Computed values

r2SCAN+D3(BJ) run on C18H14N2S4 (#14), biaxially strained by -1% in the (100) plane finished: longest distance from S to its first shell of neighbours = 1.742 Å
PET-MAD-S 1.6+D3(BJ) (machine-learned potential) run on C14H12F4Br2N2 (#14) finished: volume = 10.9 Å³/atom
GFN1-xTB (tight binding) run on GaAl2PAs2 (#44), -3% (100) biaxial strain, out-of-plane dimension fixed finished: energy relative to the unstrained cell = 21.04 meV/atom, mean in-plane stress, positive in tension = -5.450 GPa
r2SCAN run on Cu4ZnCdO8 (#216) finished: onset of strong absorption (10 per μm) = 1.384 eV, reflectance at 589 nm = 37.04 %, refractive index at 589 nm = 3.150, extinction coefficient at 589 nm = 1.670, refractive index at 193 nm = 1.308, extinction coefficient at 193 nm = 0.532
r2SCAN-L run on MnCrP2 (P63/mmc) (remark: doubtful) finished: volume = 12.6 Å³/atom
r2SCAN run on TiRh (P4/mmm), +1% biaxial strain in the (001) plane finished: volume = 14.9 Å³/atom; vs expt.: unstrained TiRh (P4/mmm): volume 14.60 Å³/atom (diffraction)
rigid-ion Morse (force field) run on delafossite ScCuO2 (#166), +4.5% (11-20) biaxial strain, out-of-plane dimension fixed finished: energy relative to the unstrained cell = 59.84 meV/atom, mean in-plane stress, positive in tension = 14.36 GPa
EAM (force field) run on Co4Pt4Ni (#139) finished: lowest optical phonon at the zone centre (negative if imaginary) = 84.06 cm⁻¹
rSCAN run on Mg2Sc2S3Te2 (#164), in the unit cell of Mg2Al2S3Te2 finished: calculated smallest direct gap = 1.885 eV
MACE-MPA-0 (machine-learned potential) run on Ga3Al3N4As2 (#156) finished: energy of formation = -0.62 eV/atom
optB86b-vdW run on RbPbTe2 (#140) (remark: doubtful: it includes the strain energy of another functional's geometry) finished: energy of formation = -0.57 eV/atom
rev-vdW-DF2 run on TaW3S5Te3 (#156), biaxially strained by -1.5% in the (0001) plane finished: volume = 20.4 Å³/atom
PBEsol run on BaSrO4 (#12), at a pressure of 12 GPa finished: onset of strong absorption (10 per μm) = 6.219 eV, reflectance at 589 nm = 11.54 %, refractive index at 589 nm = 2.029, extinction coefficient at 589 nm = 0.000, refractive index at 193 nm = 2.734, extinction coefficient at 193 nm = 0.271
MACE-MPA-0 (machine-learned potential) run on 4H-Ag, -2% strain applied along the [11-20] axis finished: energy relative to the unstrained cell = 1.945 meV/atom, uniaxial stress, positive in tension = -1.822 GPa
PBEsol run on YRuPO (#129) finished: volume = 15.2 Å³/atom
r2SCAN run on Ba3Sn2GeF18 (#155) finished: mean electron mass = 0.77 m_e
BEEF-vdW run on Sb4S3Se2Te (#156), -0.75% strain applied along the [1-100] axis finished: calculated smallest direct gap = 0.620 eV
PBEsol run on MgPdRuGe2 (#119) finished: density = 7.367 g/cm³, mean distance to the nearest neighbour = 2.571 Å, lattice constant a = 4.100 Å, lattice constant c = 10.11 Å, mean distance from the Mg site to its 16 nearest neighbours = 3.198 Å
SevenNet-0 (machine-learned potential) run on Mo2WN (#194) finished: volume = 13.3 Å³/atom
vdW-DF-cx run on BaVSSe2 (#38), moments aligned ferromagnetically finished: spin polarisation near the Fermi level = 72.48 %, largest spin moment on one atom = 0.920 μB
SevenNet-0 (machine-learned potential) run on MnFe3 (#59) (remark: without LO-TO splitting) finished: top optical phonon = 269 cm-1
PBEsol run on Cu2ZnSnS4 (#31), at a pressure of 8 GPa finished: onset of strong absorption (10 per μm) = 1.938 eV, reflectance at 589 nm = 29.00 %, refractive index at 589 nm = 3.227, extinction coefficient at 589 nm = 0.559, refractive index at 193 nm = 2.367, extinction coefficient at 193 nm = 1.931; vs expt.: Cu2ZnSnS4 (I-4) at ambient pressure: refractive index 2.817 (at 590.4 nm, 300 K, spectroscopic ellipsometry)
HSE06 run on SrMg6Zn4 (#187) finished: energy of formation = -0.12 eV/atom
HSE06 run on Sc2SiSe (#166) finished: calculated band gap = 0.00 eV
optB88-vdW run on LuTaN2 (#194) finished: volume = 11.8 Å³/atom
PBEsol run on Sr2MgSe3 (#164) finished: elastic Debye temperature = 277.2 K
BEEF-vdW run on D019 Fe3Ge (P63/mmc), -3.6% biaxial strain in the (0001) plane finished: calculated band gap = 0.00 eV
r2SCAN+D3(BJ) run on CF5NS2 (P-1) (remark: doubtful) finished: hole mass (harmonic mean over directions) = 5.036 m_e
PBE0-1/3 run on Sc2Se3 (#62) finished: calculated smallest direct gap = 2.124 eV, median energy of the optical transitions = 5.729 eV; vs expt.: Sc2Se3 (Fddd): band gap 2.13 eV
HSE06+D3 run on C6H4BClF3NO2 (#15) finished: calculated smallest direct gap = 5.122 eV, hole mass (harmonic mean over directions) = 6.782 m_e
PBEsol run on Cd3Zn2Se3Te2 (Cm), -2.25% uniaxial strain along [100] finished: volume = 27.6 Å³/atom
PET-MAD-S 1.6 (machine-learned potential) run on NaLiGeTeO6 (#146), biaxially strained by +2% in the (0001) plane finished: volume = 12.0 Å³/atom